Ru2Sc3Mg [No. 123] was studied in PET-MAD-S 1.6 (machine-learned potential), where its formation energy per atom equals -0.51 eV per atom.
Bi2Al5AsSb2 [No. 160] was studied in r2SCAN meta-GGA, where its formation energy per atom equals -0.19 eV per atom.
Within HSE06 hybrid DFT, IrZrGe [No. 189] is found to have a calculated E_gap of 0.00 eV. In the lab, IrZrGe (Pnma) shows a band gap of 0 eV (a metal, no gap).
Within DFT (PBEsol), Pt3Ta [No. 221] (remark: without LO-TO splitting) is found to have a highest Γ-point phonon frequency of 162 cm^-1.